First-principles data

According to r2SCAN, with faces that a learned potential relaxed and DFT didn't, PbS (space group P-6m2, no. 187) has a 5 nm particle formation energy from slabs optimized with a machine learning potential rather than DFT of -0.523 eV atom⁻¹.
At the r2SCAN+rVV10 level, the Hg3Cd8MoAsTe8Se3 (100) surface (space group P1, no. 1) shows a surface energy of 0.33 J m⁻².
According to r2SCAN, Ti4TaTe4 (space group I4/m, no. 87) has a magnetization M of 0.00 Bohr magnetons per atom.
According to DD-RSH-CAM with spin-orbit coupling, LiAcMo6Se6S2 (space group P1, no. 1) has a calculated band gap Eg of 1.53 eV.
At the r2SCAN+rVV10 level, the NaAcTeSe (0001) surface (space group R3m, no. 160) shows a surface energy of 0.43 J m⁻².
According to HSE06, CsPrPdO3 (space group C2/m, no. 12) has an average volume per atom of 17.8 Å^3/atom.
At the r2SCAN level, HfMoC2 (space group P63/mmc) shows a modulus of rigidity (G) of 210 GPa and a Young's modulus E of 512 GPa.
According to r2SCAN, WCoSi (space group Pnma, no. 62) (remark: the magnetic order is undecided) has a magnetization M of 0.00 Bohr magnetons per atom.
At the r2SCAN+U level, Sr16Co7PdMo8O48 (space group P1, no. 1) shows a formation enthalpy of -2.46 eV atom⁻¹.
At the r2SCAN+rVV10 level, CsSr7Ni12 (space group P3m1, no. 156) shows a formation enthalpy of 0.05 eV atom⁻¹.
According to r2SCAN, Rb4Nb19O49 (space group Immm, no. 71) has a D_calc of 4.36 g cm⁻³, an atomization energy per atom of 6.53 eV atom⁻¹ and a density of states at the Fermi level of 0.077 per eV per atom.
According to r2SCAN, FeB-type MnB has a magnetization M of 1.04 Bohr magnetons per atom. Experiment gives it a saturation moment per atom of 0.96 μB (0 K).
At the r2SCAN level, MoAlB MAB phase shows a magnetization M of 0.00 Bohr magnetons per atom.
According to r2SCAN, GeTe (space group P2_13, no. 198) has a K0 of 16 GPa. Experiment gives GeTe (R3m) a bulk modulus of 35 GPa (synchrotron powder XRD in a diamond anvil cell).
According to r2SCAN, La7Cu8RhO16 (space group P-1) has a formation enthalpy of -2.25 eV atom⁻¹.
At the r2SCAN level, TlY2Pa3O12 (space group P-3m1, no. 164) shows an average volume per atom of 13.1 Å^3/atom.
At the r2SCAN+rVV10 level, AgMg3GaTe5 (space group C222_1, no. 20) shows a modulus of rigidity (G) of 14 GPa and a Young's modulus E of 38 GPa.
At the HSE06 level, Bi2O3 (space group R-3, no. 148) shows a calculated band gap Eg of 3.38 eV. In the lab, Bi2O3 (phase not stated) shows a band gap of 2.8 eV (n-type electrode).
According to r2SCAN, MgWN2 (space group R3m, no. 160) has a D_calc of 10.02 g cm⁻³, a formation energy with respect to competing phases of 39 meV/atom and an atomization energy per atom of 5.85 eV atom⁻¹.
According to r2SCANh, BaSr3Te2Se2 (space group R-3m, no. 166) has a magnetization M of 0.00 Bohr magnetons per atom.
According to r2SCAN, YAsS (space group Cmce, no. 64) has a magnetization M of 0.00 Bohr magnetons per atom.
According to HSE06, Be3Al4O9 (space group P-1, no. 2) has a calculated direct band gap of 7.84 eV.
At the r2SCAN level, a neutral vacancy on the Er sublattice (VEr) in Er2RhSi3 (space group Fddd, no. 70) (Er-rich) shows a defect formation energy of 4.77 eV.
At the r2SCAN level, CuAlSi2As4 (space group Pmn21) shows a formation enthalpy of -0.21 eV atom⁻¹.